[MACE-MPA-0 (machine-learned potential)] BAlAsSb (R3m): volume = 21 Å³/atom
[r2SCAN] NbSi3C4 (R3m), (11-20) surface, 7.8 Å film: work function = 4.3 eV
[MEAM (force field)] eta-Ni3Ti (0001), t_film = 18.5 Å: surface energy = 2.1 J/m2
[PBEsol] Al2Ga3N5 (R3m), neutral Al vacancy (site 2 of 2), 40-atom host supercell (remark: doubtful: two programs disagree under PBEsol): net spin moment of the cell = 1 μB
[WC] Cs2FI (1 0 0) (P4/mbm), t_film = 17.4 Å (remark: doubtful: it includes the strain energy of another functional's geometry): surface energy = 0.1 J/m2
[PBEsol] BiAuNi2 (1 1 0) (Fm-3m), t_film = 4.4 Å: density of states within about 0.2 eV of the Fermi level = 1.190 states/eV per atom
[PBEsol] PdCo (P6_3/mmc): volume = 13 Å³/atom
[PBEsol] trirutile-type Ta2MgO6 (0 0 1), t_film = 13.8 Å: surface energy = 2.3 J/m2
[PBEsol] Si2CGe (P3m1), Ga substituting for Si (3-fold site), 1 in 18: density of states within about 0.4 eV of the Fermi level = 0.195 states/eV per atom
[PET-MAD-S 1.6+D3(BJ) (machine-learned potential)] cotunnite SrF2: volume = 15 Å³/atom [measured: SrF2 (Fm-3m): volume = 15.54 Å³/atom (diffraction)]
[PBEsol] GaP, (0001) slab, slab thickness of about 13 Å: work function = 4.4 eV
[PBE] SnTa2GeO8 (I-4): hole mass (harmonic mean over directions) = 0.970 m_e
[PBEsol+D3] Al4TeSe2S (P3m1), neutral antisite Se on the S sublattice, relative to the pure elements, supercell of 32 atoms (remark: doubtful: it includes the strain energy of another functional's geometry): formation energy = 0.4 eV
[r2SCAN] Al5GaP4Sb2 (Cm): lattice constant a = 20.89 Å, lattice constant b = 4.019 Å, lattice constant c = 6.629 Å, β of the conventional cell = 90.00 °
[PBE] WMoSeTe3 (P3m1), neutral W vacancy, 24-atom cell, from the pure elements (remark: doubtful: it includes the strain energy of another functional's geometry): formation energy = 2.8 eV
[PBE] VTiSi4 (0 1 0) (Amm2), t_film = 3.5 Å: work function = 4.6 eV
[HSE03] alpha-cristobalite GeO2 (0 0 1), t_film = 5.5 Å: ionization potential = 9.2 eV
[PBE+D3] InSe, Si substituting for In in a sheet, 1 in 18 (remark: doubtful): work function = 4.0 eV
[revPBE] Cu, (111) slab, thickness ≈ 10 Å, Pd substituted for the outermost Cu: density of states within about 0.2 eV of the Fermi level = 0.399 states/eV per atom
[PBE+D3(BJ)] CdMgCl4 (P2/c): mean spacing of the layers = 5.824 Å
[PBE] Al2Ga2InSb5 (1 0 0) (Imm2), t_film = 8.9 Å: ionization potential = 4.7 eV
[PBE] Cd2TeSe (P-4m2), neutral Se vacancy, 32-atom cell, from the pure elements: formation energy = 2.5 eV
[PET-OMat-S (machine-learned potential)] Ta2GeTe (Imm2): shear modulus (Hill average) = 65.67 GPa, Young's modulus (Hill average) = 170.6 GPa, Poisson's ratio (Hill average) = 0.299, longitudinal speed of sound in a polycrystal = 4.399 km/s, transverse speed of sound in a polycrystal = 2.356 km/s, elastic Debye temperature = 289.9 K
[r2SCAN] ZrHfO4 (P2_1): electron effective mass = 1.55 m_e
[PBEsol] VGaC2 (P6_3mc): volume = 12 Å³/atom
[PET-OMat-S (machine-learned potential)] TiMg2GeO6 (R3), neutral native Ge interstitial, relative to the pure elements, supercell of 40 atoms: formation energy = 5.1 eV
[PBE] ZrBaO3 (R-3m), Bi-for-Zr substitution, 14.3% Bi-doped, under -2% (111) epitaxial strain: lattice constant a = 5.860 Å, lattice constant c = 7.534 Å, mean distance from the doped site to its 6 nearest neighbours = 2.198 Å, change in volume per atom = 1.320 %
[HSE03] GaIn4AlSe6, freestanding sheet: calculated band gap = 2.1 eV
[PBE] scheelite-type HfGeO4 (0 0 1), t_film = 10.6 Å: surface energy = 0.9 J/m2
[LDA] MoSeTe (R3m), freestanding sheet, 2 layers thick (remark: doubtful): ionization potential = 5.7 eV
[PBE] MgCdBr2I2 (Pmm2), Se-for-I substitution (next to 2 Cd), sublattice concentration 1/8: calculated widest gap near the Fermi level = 1.886 eV, calculated gap between filled and empty levels = 0.000 eV
[PET-OMAD-S (machine-learned potential)] Ti2SiGe (C2/m): volume = 15 Å³/atom